Formula & Space group & Case & expt. & Method & Remark & Result \\
\hline
CdZnCl$_4$ & C2/m, monoclinic & sheet, 2L & - & PBE+D3(BJ) & - & mean distance to the closest neighbouring atom 2.509 Å; vertical distance between the top and bottom atoms 8.751 Å; average interlayer distance d 5.876 Å \\
In2GaAl2As5 & R3m & - & - & PET-OMat-S (machine-learned potential) & - & frequency of the lowest Γ-point optical mode (negative values denote imaginary frequencies) 34.23 cm-1 \\
KPt$_2$Se$_3$ & R-3m, rhombohedral & neutral K vacancy, 24-atom supercell & - & WC & doubtful & total spin moment m$_s$ of the cell 0.000 Bohr magnetons; highest spin moment of any atom 0.000 Bohr magnetons \\
W$_2$SnMoS$_8$ & Pmm2, orthorhombic & - & - & PBE+D3(BJ) & - & density of states within about 0.4 eV of the Fermi energy 0.216 states/eV per atom; alloy formation enthalpy from the P-6m2 parent compounds WMoS$_4$ and WSnS$_4$ 96.63 meV per atom \\
MoNiSi & F-43m, cubic & - & - & SevenNet-l3i5 (machine-learned potential) & - & V/N 15 A^3/atom \\
WMoTe$_4$ & P-3m1, trigonal & Bi substitutional on Te (site 4 of 4), doped with 4.17% bismuth & - & rev-vdW-DF2 & - & lattice parameter a 3.534 Å; cell parameter along the c axis 28.18 Å; mean distance between the dopant and its 3 nearest neighbours 2.879 Å; relative change in mean atomic volume -0.037 % \\
RuCoNi & P2$_1$/m, monoclinic & (010)-oriented surface, d$_{slab}$ = 6.4 Å & - & PBEsol & - & net spin moment 0.7 μ_B/atom \\
ScInO$_3$ & R-3, rhombohedral & (0001)-oriented surface, d$_{slab}$ = 4.7 Å & - & r²SCAN+rVV10 & - & E$_{vac}$ − E$_{CBM}$ 2.9 eV \\
sodium superoxide (NaO$_2$) & Pnnm, orthorhombic & (010)-oriented surface, d$_{slab}$ = 5.6 Å & - & PBEsol & - & work function Φ 4.8 eV \\
NbIrSi & Pnma & (001) surface, 7.3 Å film & - & revPBE & - & calculated E$_g$ 0.0 eV \\
PdNi3Si4 & Pm & - & - & PBEsol & - & density of states within about 0.4 eV of the Fermi energy 0.283 states/eV per atom \\
CoFe & - & (001) film, roughly 8 Å in thickness, corresponding to a {110} face of the cubic parent & - & r2SCAN & - & net spin moment 2.3 μ_B/atom \\
Cd$_3$ZnTe$_2$Se$_2$ & Cmm2, orthorhombic & - & - & PBE & - & calculated widest band gap in the vicinity of the Fermi level 0.647 eV; calculated HOMO-LUMO gap 0.647 eV \\
NbCo2 & R-3m & Ni substituting for Co (site 2 of 2), under +0.5% of biaxial strain in the (111) plane, 25% Ni & - & PBEsol & - & lattice parameter a 4.716 Å; cell parameter along the c axis 11.52 Å; mean distance between the dopant and its 6 nearest neighbours 2.353 Å; relative change in mean atomic volume 0.526 % \\
BiSb3SeTe5 & Cm & Sn substituting for Bi, 1 in 4 & - & LDA & - & calculated HOMO-LUMO gap 0.000 eV \\
Ge$_5$Si$_3$ & P3m1, trigonal & - & - & PBEsol & - & lattice parameter a 3.945 Å; cell parameter along the c axis 12.92 Å \\
NbSn2S6 & P-3m1 & In substituting for Sn, 25% In & - & LDA (VWN) & - & density of states within about 0.4 eV of the Fermi energy 0.377 states/eV per atom \\
NiCu$_3$ & R-3m, rhombohedral & (11-20)-oriented surface, d$_{slab}$ = 6.2 Å & - & r2SCAN & - & work function Φ 4.4 eV \\
Mg2SnGeN4 & Pc & C substituting for N (site 4 of 4), 12.5% C & - & PBE & - & lattice parameter a 5.446 Å; lattice constant b 6.877 Å; cell parameter along the c axis 5.744 Å; mean distance between the dopant and its 4 nearest neighbours 2.158 Å; relative change in mean atomic volume 2.050 % \\
Bi2Pd & I4/mmm & - & volume = 24.46 Å³/atom (diffraction) & PBE+D3(BJ) & - & V/N 24 A^3/atom \\
Ga$_3$P$_2$As & P3m1, trigonal & S substitutional on P (site 2 of 2), substituted fraction x = 1/8 & - & PET-OMat-S (machine-learned potential) & - & substitution energy 0.1 eV \\
PbCdSnTe$_3$ & P3m1, trigonal & neutral Sn-on-Te antisite defect (next to 3 Pb and 3 Sn), 24-atom supercell & - & r2SCAN & - & average outward breathing displacement of the defect's nearest neighbours -0.098 Å; maximum host-atom displacement 0.118 Å \\
1T-hafnium diselenide & - & sheet, 3L & - & r2SCAN & - & E$_{vac}$ − E$_{CBM}$ 5.1 eV \\
KNbS3 & R3m & - & - & PBEsol & doubtful: the gap is so narrow that the bands may be inverted & CBM effective mass 0.42 m_e \\
Ge$_2$Si$_3$ & C2/m, monoclinic & B substitutional on Si (site 2 of 3), doped with 8.33% boron & - & PBE & - & lattice parameter a 12.91 Å; lattice constant b 3.845 Å; cell parameter along the c axis 9.558 Å; mean distance between the dopant and its 4 nearest neighbours 2.094 Å; relative change in mean atomic volume -4.594 % \\
tetragonal zirconia & - & (100)-oriented surface, d$_{slab}$ = 5.4 Å & ZrO2 (tetragonal, P42/nmc): smallest direct gap = 5.87 eV (film, nanostructure, 5 nm layers in Al2O3 nanolaminate, Al2O3 absorption subtracted, optical transmission and reflection) & HSE06@PBE & - & calculated direct band gap 4.503 eV \\
HgZnTe2 & P3m1 & (11-20) surface, 4.4 Å film & - & PBE+D3 & - & E$_{vac}$ − E$_{CBM}$ 3.3 eV \\
Pd$_3$Pt$_3$Ga$_2$ & Fmmm, orthorhombic & - & - & MACE-MPA-0 (machine-learned potential) & - & elastic-constant Debye temperature T$_D$ 267.6 K \\
Nb$_2$CoCuSn$_2$ & P3m1, trigonal & (11-20)-oriented surface, d$_{slab}$ = 8.7 Å & - & r2SCAN & doubtful: it includes the strain energy of another functional's geometry & surface energy per unit area 1.5 J m⁻² \\
B1 silver chloride & - & - & a = 5.558 Å (rock salt) & r2SCAN & - & lattice parameter a 5.541 Å \\
hcp Zn & P63/mmc & - & - & PBEsol & - & density of states within about 0.4 eV of the Fermi energy 0.182 states/eV per atom \\
aluminum antimonide (AlSb) & Cmc2$_1$, orthorhombic & neutral Al self-interstitial, (10-10) biaxial strain ε = -1%, 32-atom cell, Sb-rich limit & - & rSCAN & doubtful: it includes the strain energy of another functional's geometry & defect formation energy 3.1 eV \\